DFT results

Q: What does HSE06+D3 give for Ga2TeSe2 [#109]?
A: The cell volume per atom is 27.1 Å^3/atom.
Experimentally, Ga2TeSe2 (I41md) has a volume of 28.26 Å³/atom (diffraction).

Task: estimate the DFT (r2SCAN) result for Ni5GaSb3 [#187].
Answer: cell volume per atom 15.3 Å^3/atom

Q: What does DFT (PBEsol) give for HfTi2B2C2 [#160]?
A: The cell volume per atom is 9.9 Å^3/atom.

Task: estimate the DFT (r2SCAN) result for YbPtZn [#62].
Answer: cell volume per atom 19.1 Å^3/atom

Task: estimate the HSE06+D3 result for Tl2CuGaS3 [#8].
Answer: cell volume per atom 23.8 Å^3/atom

Q: What does DFT (r2SCAN) give for lutetium pyrosilicate [#12]?
A: The cell volume per atom is 12.5 Å^3/atom.
When it is measured, the volume is 12.51 Å³/atom (293 K, diffraction).

Q: What does r²SCAN+U give for Ag6Cr2O9 [Fm-3m]?
A: The cell volume per atom is 14.2 Å^3/atom.

Task: estimate the DFT (r2SCAN) result for Ca6ZrO8 [#225].
Answer: cell volume per atom 14.5 Å^3/atom

Task: estimate the r²SCAN+rVV10 result for MgZnO2 [#141].
Answer: cell volume per atom 9.4 Å^3/atom

Task: estimate the optB86b-vdW result for TlInF6 [#148].
Answer: cell volume per atom 14.9 Å^3/atom

Q: What does r²SCAN+D4 give for ScSBr [Pmmn]?
A: The cell volume per atom is 25.7 Å^3/atom.

Q: What does DFT (PBE) give for Y2In [#194]?
A: The cell volume per atom is 28.5 Å^3/atom.
When it is measured, the volume is 28.26 Å³/atom (diffraction).

Task: estimate the DFT (r2SCAN) result for BaSiAs2 [#122].
Answer: cell volume per atom 27.2 Å^3/atom

Q: What does DFT (r2SCAN) give for Mg2Rh4Ge2H [#12] (ISPIN = 1)?
A: The cell volume per atom is 12.9 Å^3/atom.

Task: estimate the r²SCAN+rVV10 result for SrLa2Rh3Si3 [Pmmn].
Answer: cell volume per atom 21.1 Å^3/atom

Q: What does DFT (PBE) give for CsRh2Si2 [I4/mmm] (no spin)?
A: The cell volume per atom is 24.7 Å^3/atom.